Simulation summary

## Al2SSe2 (Cc, monoclinic), lattice fixed to that of Ga2SSe2
GGA-PBEsol results
computed band gap: 2.52 eV

## CaMg5ZnCu (C2/c, monoclinic)
MACE-MPA-0 (machine-learned potential) results
volume: 22.6 Å³/atom

## Ga4AlP3Sb2 (Imm2, orthorhombic)
PET-MAD-S 1.6 (machine-learned potential) results
remark: without LO-TO splitting
top zone-centre optical mode: 403 cm^-1

## L10 PtFe (P4/mmm), +0.8% biaxial strain in the (001) plane
GGA-PBEsol results
remark: not the ground state
net magnetization: 0.00 Bohr magnetons per atom
experimental value: unstrained PtFe (P4/mmm): net moment 1.7 μB/atom